First-principles data

Formula  Symmetry  Case  experiment  Functional  Remark  Computed energy gap [eV]
rhombohedral ordered Sc0.5In0.5N  R-3m, #166  -  -  HSE06  -  3.1
GeSi2  I41/amd  -  -  HSE06  -  1.1
In2Ga4PAs5  Pmm2  -3.6% uniaxial strain along [001]  -  LDA  -  0.2
AgInSe2  Pmn21  -  AgInSe2 (I-42d): band gap 1.24 eV (single crystal, 80 K, optical absorption edge)  HISS  doubtful  0.2
tetragonal VNiGa  I4mm, #107  -  -  HSE03  -  0.0
monoclinic ordered Mg0.4Cd0.6Se0.4S0.6  Cm, #8  -  -  HSE06  -  2.5
2H-tungsten(IV) selenide  P63/mmc, #194  +3% [11-20]/[0001] shear strain  WSe2 (P63/mmc): band gap 1.2 eV (n-type)  HSE06+D3(BJ)  -  1.5
FrIn2Cl3  I4/mmm  -  -  HSE06  -  3.2